Crystal, Symmetry, Case, Theory, Remark, Result, lab value
zinc aluminate spinel, -, biaxially strained by -2.4% in the (001) plane, DFT (r2SCAN), doubtful, hole mass (harmonic mean over directions) 1.009 m_e, -
rhombohedral antimony triiodide, R-3, -, PBE+D3(BJ), -, formation energy -0.67 eV/atom, formation enthalpy -100 kJ/mol (BiI3 type)
trigonal tantalum niobium vanadium nitride Ta2Nb5VN8, P3m1, -, PET-MAD-S 1.6 (machine-learned potential), -, shear modulus (Hill average) 39.75 GPa; Young's modulus (Hill average) 112.6 GPa; elastic constant C11 254.8 GPa; elastic constant C12 184.1 GPa; elastic constant C13 196.9 GPa; elastic constant C33 442.8 GPa, -
HfZrO4, Cmmm, -, r2SCAN+rVV10, -, theoretical band gap 4.18 eV, -
rhombohedral Li3Fe3TeO8, R-3m, "uniaxial [0001] strain of +1.6%, laterally clamped", DFT (PBEsol), -, theoretical band gap 0.00 eV, -
tetragonal lead aluminum tantalum oxide Pb2AlTaO6, P4/mmm, -, SevenNet-0 (machine-learned potential), doubtful: it includes the strain energy of another functional's geometry, formation energy -2.22 eV/atom, -
monoclinic SnGe6Pb, Pm, "under biaxial strain of +2% in the (100) plane, other dimensions fixed", DFT (PBE), -, mean distance to the nearest neighbour 2.587 Å; shortest distance from Pb to its first shell of neighbours 2.728 Å; longest distance from Pb to its first shell of neighbours 2.798 Å, -
orthorhombic niobium vanadium nitride NbVN2, Ama2, -, DFT (PBEsol), -, theoretical band gap 0.00 eV, -
triclinic Si6C4SnGe, P1, biaxially strained by +1% in the (001) plane, DFT (r2SCAN), -, lattice constant a 3.226 Å; lattice constant b 5.716 Å; lattice constant c 9.174 Å; density 4.067 g/cm³; mean distance to the nearest neighbour 2.011 Å; shortest distance from Sn to its first shell of neighbours 2.480 Å, -
D019 Ti3Ga, P6_3/mmc, -, optB88-vdW, -, volume 16.1 Å³/atom, volume 16.54 Å³/atom (diffraction)
La2ScAlO6, P4/mmm, -, DFT (PBE), -, theoretical smallest direct gap 2.946 eV, -
trigonal ordered ZrS1.5Se0.5, P3m1, -, GFN1-xTB (tight binding), doubtful: it relaxed to a cell whose proportions differ from the given one's by over 8%, volume 21.8 Å³/atom, -
cubic strontium titanate, -, "ε_[111] = +0.75%, uniaxial", DFT (PBE), -, volume 12.2 Å³/atom, unstrained SrTiO3 (Pm-3m): volume 11.91 Å³/atom (diffraction)
rhombohedral potassium yttrium sulfide KYS2, R-3m, pressure: 3 GPa, DFT (PBE), -, theoretical band gap 2.24 eV, "KYS2 (R-3m): band gap 4.01 eV (doped, band edge in photoluminescence excitation)"
orthorhombic calcium chromium niobium oxide CaCr2Nb2O9, Aea2, -, PBE+U, -, largest spin moment on one atom 2.980 μB, -
cubic indium bismuthide (InBi), F-43m, -, PBE+D3(BJ), -, theoretical band gap 0.00 eV, -